We ran hybrid DFT (HSE06) on Cr2Ca2O5 [Pbam] ((001)-plane biaxial strain: -2%) (remark: not the ground state) and found that its calculated band-gap energy is 1.76 eV.

When Hf3TiAl2C2 [P-6m2] is calculated with DFT (r2SCAN), the calculated band-gap energy is 0.00 eV.

When ordered Ge0.75Si0.25O2 [P2/m] ((100)-plane biaxial strain: -1%) is calculated with DFT-LDA, the calculated band-gap energy is 2.46 eV.

We ran GW (G0W0@PBE) on ordered Zr0.25Ti0.75O2 [P-4m2] (uniaxial [110] strain of +1.5%) and found that its calculated band-gap energy is 3.60 eV.

In the lab, SiO2 (phase not stated) shows a band gap of 9.0 eV (indirect). When SiO2 [I4_1/amd] is calculated with PBE0@PBE, the calculated band-gap energy is 8.60 eV.

We ran DFT (r2SCAN) on NaSbSeTe [R3m] and found that its calculated band-gap energy is 1.11 eV.

When CaSrAsI [Pmm2] ((001)-plane biaxial strain: +1%) is calculated with HSE03, the calculated band-gap energy is 1.12 eV.

We ran DFT (r2SCAN) on Co2Ca2O5 [Pbam] and found that its calculated band-gap energy is 0.00 eV.

We ran DFT (r2SCAN) on VErO4 [I-4m2] and found that its calculated band-gap energy is 0.00 eV.

Measurements on unstrained Bi2S1.5Te1.5 (alloy, R-3m) find a band gap of 0.2 eV (ARPES at 10-80 K). We ran PBE+D3(BJ) on ordered Bi2S1.5Te1.5 [R3m] (+4.5% (001) biaxial strain, out-of-plane dimension fixed) and found that its calculated band-gap energy is 0.29 eV.

We ran PBE+D3 on AgAuCu2 [Pmm2] and found that its calculated band-gap energy is 0.00 eV.

We ran DFT (r2SCAN) on an ultrathin sheet of TaCrS4 (remark: not the ground state) and found that its calculated band-gap energy is 0.00 eV.

We ran HSE03 on CuAsF4 [R-3m] and found that its calculated band-gap energy is 1.84 eV.

When Zn3InAlO6 [R3m] (-3.6% uniaxial strain along [1-100], other dimensions held) is calculated with DFT (r2SCAN), the calculated band-gap energy is 1.86 eV.

When ZrHf5N6 [P2/m] is calculated with SCAN, the calculated band-gap energy is 0.00 eV.

Experimentally, YScO3 (amorphous) has a band gap of 6.0 eV (film). When YScO3 [R3c] (uniaxial [0001] strain of -2.25%) is calculated with PBE0, the calculated band-gap energy is 6.74 eV.